[DFT-HSE06] Cd12Zn4S4AsSe11 (space group P3m1) (remark: doubtful: the k-mesh, or the interpolation on it, may be too coarse): maximum site-projected spin moment = 0.000 μB
[DFT-HSE06] trigonal barium strontium iridium oxide (Ba3SrIr2O9) (space group P-3m1, No. 164): maximum site-projected spin moment = 1.182 μB
[vdW-DF2] tetragonal ordered Sc0.5In0.5N (space group P4mm, No. 99), neutral vacancy on the In sublattice (V_In) (site 1 of 3), supercell of 48 atoms: maximum site-projected spin moment = 0.115 μB
[r2SCAN+rVV10] CuGaCl2I2 (space group P1), neutral Cu vacancy, 36-atom cell: maximum site-projected spin moment = 0.155 μB
[DFT (LDA)] MgCoCrS4 (space group Imma): maximum site-projected spin moment = 2.942 μB
[DFT-r2SCAN] tetragonal rubidium potassium osmium oxide (RbK2OsO4) (space group I-4m2, No. 119), (100) slab, 15.8 Å slab: maximum site-projected spin moment = 0.460 μB
[DFT-HSE06] orthorhombic vanadium dioxide (space group Cmcm, No. 63): maximum site-projected spin moment = 1.598 μB
[r2SCAN+D3(BJ)-ATM] monoclinic CuC4N2H4Cl2 (space group C2/m, No. 12): maximum site-projected spin moment = 0.608 μB
[DFT-HSE06] monoclinic manganese rhodium chloride (MnRhCl6) (space group C2, No. 5), isolated sheet, layer count 1: maximum site-projected spin moment = 3.756 μB
[PBEsol+SOC] tetragonal cerium ditelluride (space group P4/nmm, No. 129): maximum site-projected spin moment = 0.745 μB, largest single-atom μ_orb (magnitude) = 1.044 μB [expt.: ordered moment = 0.98 μB (for Ce, neutron powder diffraction)]
[DFT-PBEsol] rhombohedral magnesium manganese fluoride (MgMn2F6) (space group R-3, No. 148), (0001) slab, 10.1 Å slab: maximum site-projected spin moment = 4.365 μB
[DFT-PBEsol] (0001)-oriented hexagonal americium(III) chloride surface (space group P63/m, No. 176), 8.2 Å slab: maximum site-projected spin moment = 5.908 μB
[r2SCAN+rVV10] AgMnO2 (space group C2/m) (remark: not the ground state): maximum site-projected spin moment = 3.727 μB
[DD-r2SCANH] Cs4KCuO2Se (space group P4/mmm), neutral Cu-on-Se antisite, 36-atom cell: maximum site-projected spin moment = 0.123 μB
[DFT (LDA)] rhombohedral barium bismuth tantalum oxide (Ba2BiTaO6) (space group R-3, No. 148), substitutional Ge impurity at the Ta site (Ge_Ta), 1 in every 4 substituted: maximum site-projected spin moment = 0.049 μB
[DFT-r2SCAN] trigonal barium manganese platinum oxide (BaMnPtO6) (space group P312, No. 149), (11-20) slab, 10.2 Å slab: maximum site-projected spin moment = 2.484 μB
[DFT-PBEsol] tetragonal ordered Sn0.125Ge0.25Si0.625 (space group P-42m, No. 111), substitutional Bi impurity at the Sn site (Bi_Sn), 1 in every 4 substituted (remark: doubtful: the run may have ended in a false, metastable or unconverged electronic or spin state): maximum site-projected spin moment = 0.000 μB
[DFT-r2SCAN] jimboite (Mn3B2O6) (remark: not the ground state): maximum site-projected spin moment = 4.409 μB
[DFT-r2SCAN] (110)-oriented monoclinic MgMnBi2S4Br2 surface (space group C2/m, No. 12), 11.1 Å slab (remark: not the ground state): maximum site-projected spin moment = 4.481 μB
[DFT-r2SCAN] cubic rubidium manganese mercury chloride (Rb2MnHgCl6) (space group Fm-3m, No. 225) (remark: not the ground state): maximum site-projected spin moment = 4.504 μB
[DFT-r2SCAN] tetragonal niobium chromium nitride (Nb4CrN5) (space group I4/m, No. 87), (100) slab, 6.9 Å slab (remark: doubtful: the result may have an error that comes from the set-up or the analysis): maximum site-projected spin moment = 2.946 μB
[HSEsol] MnZnF4 (space group P21/c) (remark: not the ground state): maximum site-projected spin moment = 4.653 μB
[DFT-PBEsol] MoInF6 (space group R-3): maximum site-projected spin moment = 1.912 μB
[DFT-PBEsol] orthorhombic cadmium manganese mercury telluride (Cd2MnHgTe4) (space group Pmm2, No. 25): maximum site-projected spin moment = 4.207 μB
[SCAN+rVV10] perovskite erbium chromite: maximum site-projected spin moment = 3.061 μB [expt.: ordered moment = 5.2 μB (orthorhombic perovskite, for Er, neutron diffraction)]
[DFT-HSE06] V4CuTe8 (space group F-43m), (001) surface, 16.1 Å film: maximum site-projected spin moment = 2.144 μB
[DFT-PBEsol] (100)-oriented tetragonal U-Ni-In compound U2Ni2In surface (space group P4/mbm, No. 127), 7.4 Å slab (remark: doubtful): maximum site-projected spin moment = 2.216 μB
[TM] monoclinic GaAlS2Se (space group Cm, No. 8), neutral vacancy on the Al sublattice (V_Al), supercell of 30 atoms: maximum site-projected spin moment = 0.115 μB
[DFT-r2SCAN] triclinic VP2O7 (space group P1, No. 1): maximum site-projected spin moment = 0.784 μB
[WC] tetragonal KFeFCl2 (space group P4/mmm, No. 123): maximum site-projected spin moment = 3.475 μB
[vdW-DF-cx] monoclinic cesium potassium chromium telluride (CsK2Cr3Te6) (space group C2/m, No. 12): maximum site-projected spin moment = 3.221 μB
[DFT (LDA)] triclinic AgCN4H4 (space group P-1, No. 2), neutral H interstitial (H_i), supercell of 40 atoms (remark: doubtful: differences from other cells or methods may come from unequal k-meshes, smearings or other settings): maximum site-projected spin moment = 0.264 μB